First-principles data

* MgNiO$_2$ [Pmmm, no. 47], Fe substituting for Ni, 1 out of 8: HSE (remark: doubtful) computed widest gap near the Fermi level 2.905 eV
* V3MnGa2C2 [P3m1], neutral C vacancy (next to 6 V), 32-atom cell, from the pure elements: MACE-MPA-0 (machine-learned potential) formation energy 2.4 eV
* Li$_7$TaO$_6$ [R3, no. 146], Sn substituting for Li (site 1 of 3), 1 out of 14: r²SCAN net spin moment of the cell 1 μB, largest spin moment on one atom 0.194 μB
* Rb$_2$PdO$_2$ [Cmc2$_1$, no. 36], Ba substituting for Rb (4-fold site), 1 out of 12: HSE computed widest gap near the Fermi level 1.460 eV, computed gap between filled and empty levels 1.010 eV, net spin moment of the cell 1 μB, largest spin moment on one atom 0.388 μB
* Ca$_4$Pd$_3$Cu [Pmm2, no. 25]: GGA-PBEsol computed band gap 0.0 eV
* Y$_3$Sc$_2$InN$_6$(010) [Cmmm, no. 65], slab thickness = 7.1 Å: r²SCAN+D3(BJ)-ATM electron affinity 1.9 eV
* BaAgGa6 [P4/mmm], neutral N interstitial, 32-atom cell: r²SCAN+D3(BJ) (remark: doubtful: the average over energy may be far from the value at the Fermi level itself, and can even change the other way) density of states within about 0.4 eV of the Fermi level 0.257 states/eV per atom
* CaNi$_4$Sn$_2$(101) [I4/mcm, no. 140], slab thickness = 5.4 Å: HSEsol density of states within about 0.2 eV of the Fermi level 0.367 states/eV per atom
* Cu3Al4 [R3m], (11-20) surface, 6.8 Å film: r²SCAN (remark: doubtful) density of states within about 0.2 eV of the Fermi level 0.426 states/eV per atom
* Ca3Zn8In3 [C2/m], Ga substituting for In (8-fold site), 1 in 6: DFT-LDA density of states within about 0.4 eV of the Fermi level 0.388 states/eV per atom
* PtPdCu$_2$ [Fm$\bar{3}$m, no. 225]: GGA-PBEsol volume 13 Å³ per atom
* matlockite-type PbFI, ultrathin sheet, 2-layer: HSE ionization potential 7.0 eV
* MgSc$_2$SnO$_6$ [R3, no. 146], Ag substituting for Mg, 1 out of 4: GGA-PBEsol computed widest gap near the Fermi level 2.250 eV, computed gap between filled and empty levels 0.000 eV
* stannic sulfide [I4$_1$/amd, no. 141]: HSE computed widest gap near the Fermi level 2.093 eV, computed gap between filled and empty levels 2.093 eV [experiment: SnS2 (P-3m1): band gap 2.28 eV (single crystal, XPS and inverse photoemission)]
* MgIr2 [P63/mmc], (10-10) surface, 4.5 Å film: GGA-PBEsol surface energy 2.1 J/m²
* MnAl6Si2 [P-62m], (10-10) surface, 11.8 Å film: BEEF-vdW work function 3.9 eV
* YZr$_2$Zn(110) [P4mm, no. 99], slab thickness = 9.3 Å: r²SCAN+SOC work function 3.4 eV
* WCuAl [P3$_1$12, no. 151]: GGA-PBEsol lowest optical phonon at the zone centre (negative if imaginary) 40.75 cm⁻¹
* Co$_6$Ga$_5$Al [Cmmm, no. 65], neutral vacant Ga site (site 2 of 3), 36 atoms/cell: r²SCAN mean outward shift of the defect site's first shell of neighbours 0.016 Å, largest shift of a host atom 0.078 Å
* ZnTe [P-3m1], neutral Zn interstitial, 36-atom cell, Zn-rich: PBEsol+D3(BJ) (remark: doubtful: it includes the strain energy of another functional's geometry) formation energy 1.6 eV
* Ir$_8$Co [I4/mmm, no. 139]: MACE-MPA-0 (machine-learned potential) formation energy 0.0 eV per atom
* Pd2AgGa [P4/mmm], (110) surface, 8.2 Å film: HSE12s (remark: doubtful) density of states within about 0.2 eV of the Fermi level 0.215 states/eV per atom
* Zr$_3$Al$_2$O [P4$_1$32, no. 213]: OFR2 (remark: doubtful: it includes the strain energy of another functional's geometry) formation energy -1.3 eV per atom
* Ag$_2$GeS$_2$Te [Imm2, no. 44]: r²SCAN+D3(BJ) computed band gap 0.4 eV